Calculated properties

At the r2SCAN level, a (10-10) slab of NiAl₅ (P-3m1, No. 164) (7.3 Å thick film) shows a surface energy of 1.13 J/m^2.
At the PBEsol level, a neutral interstitial carbon atom in Ti₄CuSe₈ (I-4m2, No. 119) (26-atom simulation cell) shows a DOS within ~0.4 eV of EF of 0.355 states/eV per atom.
According to SCAN+rVV10, a (001) film of VMo₁₁ (approx. thickness: 13 Å, orientation: {110} (parent cubic basis), substitution: W for outermost Mo) has a theoretical energy band gap of 0.00 eV.
At the vdW-DF2 level, Mg₄NiO₅ (C2/m, No. 12) (remark: doubtful) shows a direction-averaged hole mass mh (harmonic mean) of 4.058 m₀.
At the PBEsol level, Ni6InPdSn3Sb (Pmm2) shows a formation energy per atom of -0.23 eV per atom.
At the PBEsol level, MgRh2In (P4/mmm) shows a DOS within ~0.4 eV of EF of 0.365 states/eV per atom.
According to PBEsol, the (001) surface of ZnAs2 (P21/c) (7.8 Å film) has a theoretical minimum direct band gap of 0.695 eV. In experiments on bulk ZnAs2 (P21/c), the band gap is 1.05 eV (a direct gap, at an unstated temperature, from exciton absorption spectra).
According to HSE06, Au substituting for Pt in ScPtGe (Pnma) (1 in 8) has a DOS within ~0.4 eV of EF of 0.286 states/eV per atom.
According to LDA, CuAlSeTe (Cc, No. 9) (remark: doubtful: it includes the strain energy of another functional's geometry) has a formation energy per atom of -0.44 eV per atom.
At the r2SCAN level, a neutral palladium antisite on the strontium site in SrPd₄In (F-43m, No. 216) (24-atom supercell, referenced to the pure elements) shows a formation energy E_f of 2.25 eV.
At the r2SCAN level, a (010) slab of AgHg₂InS₄ (Cm, No. 8) (4.1 Å thick film) shows an ionisation energy of 6.06 eV.
According to r2SCAN, a (11-20) slab of SrMgZn₂Ge₂ (P-3m1, No. 164) (4.3 Å thick film) has a surface energy of 0.77 J/m^2.
According to PBEsol, substitutional gallium on the aluminum site in Ag₉Al₂Sn (P4/mmm, No. 123) (1/4 substitution) has a length of lattice vector a of 4.093 Å, a lattice parameter c of 12.11 Å, an avg. dopant–NN distance (12 neighbors) of 2.858 Å and a ΔV_atom/V_atom of 0.188 %.
At the BEEF-vdW level, the (10-10) surface of TiTa6Nb2 (P-3m1) (8.0 Å film) shows a surface energy of 2.67 J/m^2.
According to r2SCAN, MnAl5Cd (Ama2) has an average nearest-neighbor distance around Cd (CN = 11) of 2.899 Å.
According to MVS, a (11-20) slab of Al₂C (P-3m1, No. 164) (6.2 Å thick film) has a DOS within ~0.2 eV of EF of 0.137 states/eV per atom.
According to PET-MAD-S 1.6 (machine-learned potential), substitutional phosphorus on the selenium site (10-fold site) in Sr₂Bi₂O₂Se₃ (C2/m, No. 12) (1/9 substitution) has a substitutional energy of 1.75 eV.
According to PBEsol, a (100) slab of Pd₅Se (C2/m, No. 12) (7.7 Å thick film) has a surface energy of 0.83 J/m^2.
At the r2SCAN level, the (100) surface of Rb2PBr5 (I4mm) (7.7 Å film) shows a CBM depth below vacuum of 3.02 eV.
At the r2SCAN level, substitutional silver on the indium site (site 2 of 3) in MgLa₂Zn₃In₄ (C222, No. 21) (1/12 substitution) shows a DOS within ~0.4 eV of EF of 0.349 states/eV per atom.
According to rVV10, a sheet of Cu₂CrSe₄ (I-42m, No. 121) (2 layers thick) has an ionisation energy of 5.04 eV.
According to PET-OMat-S (machine-learned potential), ScNiCu (I4mm, No. 107) has a volume of 14.5 A^3/atom.
At the r2SCAN level, neutral interstitial indium in In₅GaS₈ (I-4, No. 82) (28-atom simulation cell) shows a DOS within ~0.4 eV of EF of 0.220 states/eV per atom.
According to r2SCAN, the (010) surface of V5Si (Cmmm) (18.3 Å film) has a surface energy of 3.09 J/m^2.
According to TASK, In substituting for Sb (next to 1 Au, 2 Pd and 1 Sb) in Pd3AuSb8 (R-3) (1 in 16) has a DOS within ~0.4 eV of EF of 0.314 states/eV per atom.
At the MS0 level, substitutional nickel on the cobalt site in Co₂Pd₉Au (P4/mmm, No. 123) (1/8 substitution) shows a DOS within ~0.4 eV of EF of 0.836 states/eV per atom, a spin polarisation of the electronic states near the Fermi level of -21.80 %, a cell spin magnetic moment of 26.85 Bohr magnetons and a largest single-site spin moment (m_max) of 2.366 Bohr magnetons.
At the SG4 level, a (010) slab of Cs₂BeO₂ (C2/m, No. 12) (11.7 Å thick film) (remark: doubtful: it includes the strain energy of another functional's geometry) shows a surface energy of 0.12 J/m^2.
According to r2SCAN, a (0001) slab of SiGe (P-6m2, No. 187) (slab thickness 12.9 Å, H-passivated) has an ionisation energy of 4.49 eV.
According to MS2, L12 Pt3Ag (Pm-3m) has a DOS within ~0.4 eV of EF of 0.848 states/eV per atom.
According to PET-OMAD-S (machine-learned potential), HfZrSi4 (P-1) has an incompressibility of 130 GPa.
According to LDA, a (110) slab of Pt₅Al (P4/mmm, No. 123) (3.9 Å thick film) has a DOS within ~0.2 eV of EF of 1.246 states/eV per atom.
According to HSE06, YSc₂N₃ (Pmmn, No. 59) has a theoretical largest energy gap near the Fermi level of 0.940 eV and a theoretical HOMO-LUMO gap of 0.940 eV.